DFT results

According to r2SCAN+rVV10, a Si-for-Al substitution (Si_Al) (site 2 of 3) in orthorhombic MnAl6 (2.78% Si-doped) has a DOS near EF (about ±0.4 eV) of 0.302 states/eV per atom. According to AM05, Y4SnBi2 (I-42d, #122) has a DOS near EF (about ±0.4 eV) of 0.865 states/eV per atom. According to HISS, HfZrCS (P-3m1, #164) has a DOS near EF (about ±0.4 eV) of 0.170 states/eV per atom. According to DFT (PBEsol), a neutral Pd-on-Co antisite (next to 1 Pd and 6 Te) in Co2PdNiTe6 (R3) (30-atom cell) has a DOS near EF (about ±0.4 eV) of 0.650 states/eV per atom. According to r2SCAN+SOC, ordered Ta0.5Nb0.5 (R-3m, #166) has a DOS near EF (about ±0.4 eV) of 0.871 states/eV per atom and a mixing energy relative to Nb and Ta in the Fd-3m structure of -28.65 meV per atom. At the LAK level, Co2FeSi (Fm-3m) shows a DOS near EF (about ±0.4 eV) of 0.161 states/eV per atom, a spin polarization near the Fermi level of 84.30 % and a max. atomic spin moment ms of 3.144 μ_B. Experimentally, Co2FeSi (Fm-3m) has an ordered moment of 2.6 μB (L2_1 full Heusler, for Fe, 300 K, XMCD at L2). At the r2SCAN+rVV10 level, a Ge-for-As substitution (Ge_As) (site 2 of 3) in La2MnCo3As4 (P-4m2, #115) (sublattice concentration 1/16) (remark: not the ground state; doubtful: the cells may differ in a second way, such as a distortion that only some of them made, so their differences needn't come from the stated change) shows a DOS near EF (about ±0.4 eV) of 0.465 states/eV per atom, a spin polarization near the Fermi level of -19.88 % and a max. atomic spin moment ms of 3.997 μ_B. At the MS-B86bl level, a neutral Cs interstitial (Cs_i) in Cs2HgF6 (Fm-3m, #225) (calculated in a cell of 36 atoms) shows a DOS near EF (about ±0.4 eV) of 0.552 states/eV per atom. According to DFT (PBEsol), a Ca-for-Sr substitution (Ca_Sr) in SrPtCu4 (P-6m2, #187) (sublattice concentration 1/6) has a DOS near EF (about ±0.4 eV) of 0.288 states/eV per atom. According to r2SCAN meta-GGA, Ag6TeO8 (R-3) has a DOS near EF (about ±0.4 eV) of 0.365 states/eV per atom. At the PBEsol+SOC level, FeIr3Rh12 (P4/mmm, #123) shows a DOS near EF (about ±0.4 eV) of 1.248 states/eV per atom, a max. atomic spin moment ms of 2.903 μ_B and a magnitude of the largest atomic orbital magnetic moment of 0.046 μ_B. According to r2SCAN meta-GGA, Pd3Ni2 (C2/c, #15) has a DOS near EF (about ±0.4 eV) of 0.981 states/eV per atom, a spin polarization near the Fermi level of -66.71 % and a max. atomic spin moment ms of 1.069 μ_B. At the DFT (PBEsol) level, a neutral Mn antisite on the Co site (Mn_Co) (next to 3 Ga and 5 Mn) in Mn2Co3Ga (P-3m1, #164) (calculated in a cell of 36 atoms) (remark: doubtful) shows a DOS near EF (about ±0.4 eV) of 0.679 states/eV per atom, a spin polarization near the Fermi level of 71.25 %, a total spin moment per cell of 46.01 μ_B and a max. atomic spin moment ms of 2.675 μ_B. At the DFT (PBEsol) level, cubic UO2 (remark: doubtful) shows a DOS near EF (about ±0.4 eV) of 1.484 states/eV per atom and a spin polarization near the Fermi level of 86.43 %. According to HSEsol, ordered HfS0.25SeTe0.75 (P1, #1) has a DOS near EF (about ±0.4 eV) of 0.127 states/eV per atom. According to DFT (PBEsol), a neutral Ca antisite on the Y site (Ca_Y) in CaYPt2 (P4/mmm, #123) (calculated in a cell of 32 atoms) has a DOS near EF (about ±0.4 eV) of 0.399 states/eV per atom. According to HSE06 hybrid DFT, a S-for-N substitution (S_N) (next to 6 Hf) in ordered Hf0.5Zr0.25Ti0.25N (P3m1, #156) (sublattice concentration 1/16) has a DOS near EF (about ±0.4 eV) of 0.231 states/eV per atom. At the r2SCAN meta-GGA level, Cu6AlSn (P-6m2, #187) shows a DOS near EF (about ±0.4 eV) of 0.280 states/eV per atom. According to r2SCAN+SOC, a neutral Pd interstitial (Pd_i) in Pd8AuSn6 (R-3, #148) (calculated in a cell of 30 atoms) has a DOS near EF (about ±0.4 eV) of 0.366 states/eV per atom. At the HSEsol level, a Ge-for-Al substitution (Ge_Al) in AlB2 (P6/mmm, #191) (sublattice concentration 1/8) shows a DOS near EF (about ±0.4 eV) of 0.105 states/eV per atom. At the r2SCAN meta-GGA level, a neutral Al vacancy defect (Vac_Al) (next to 8 Al, 2 Nb and 2 Ti) in TiNbAl6 (C2/m, #12) (calculated in a cell of 24 atoms) shows a DOS near EF (about ±0.4 eV) of 0.455 states/eV per atom. At the HISS level, Ti2NbZn (I4/mmm, #139) shows a DOS near EF (about ±0.4 eV) of 0.650 states/eV per atom. At the DFT (PBEsol) level, a neutral Ag interstitial (Ag_i) in Ba3Pd2Ag7 (C2/m, #12) (calculated in a cell of 36 atoms) shows a DOS near EF (about ±0.4 eV) of 0.460 states/eV per atom. According to MS0, a neutral Nb vacancy in TaNb2W5 (I4/mmm) (32-atom cell) has a DOS near EF (about ±0.4 eV) of 0.614 states/eV per atom. At the r2SCAN meta-GGA level, a Sn-for-Al substitution (Sn_Al) in Heusler TiCo2Al (Fm-3m, #225) (sublattice concentration 1/8) shows a DOS near EF (about ±0.4 eV) of 0.332 states/eV per atom, a spin polarization near the Fermi level of 82.70 %, a total spin moment per cell of 9 μ_B and a max. atomic spin moment ms of 0.987 μ_B. According to r2SCAN+SOC, TaSiC2 (Cm, #8) has a DOS near EF (about ±0.4 eV) of 0.307 states/eV per atom. According to r2SCAN+D3(BJ), a Cl-for-N substitution (Cl_N) in Hf2Zr2CN (Cmmm, #65) (sublattice concentration 1/4) has a DOS near EF (about ±0.4 eV) of 0.451 states/eV per atom. According to rMS-RPBEl, a Cd-for-Ag substitution (Cd_Ag) (5-fold site) in BaAg3Sn (I4mm, #107) (sublattice concentration 1/15) (remark: doubtful: the average over energy may be far from the value at the Fermi level itself, and can even change the other way) has a DOS near EF (about ±0.4 eV) of 0.407 states/eV per atom. According to DFT (PBEsol), Ca2Pt3AgGe4 (P-4m2, #115) has a DOS near EF (about ±0.4 eV) of 0.448 states/eV per atom. According to DFT (PBEsol), Ti2Ir2Co2ZnAl (P-4m2, #115) has a DOS near EF (about ±0.4 eV) of 0.459 states/eV per atom, a spin polarization near the Fermi level of 38.47 % and a max. atomic spin moment ms of 0.559 μ_B. According to r2SCAN meta-GGA, a neutral N vacancy (next to 6 Zr) in HfZrCN (P3m1) (32-atom cell) has a DOS near EF (about ±0.4 eV) of 0.259 states/eV per atom. At the HSE06 hybrid DFT level, HfRhAl (Pnma) shows a DOS near EF (about ±0.4 eV) of 0.353 states/eV per atom.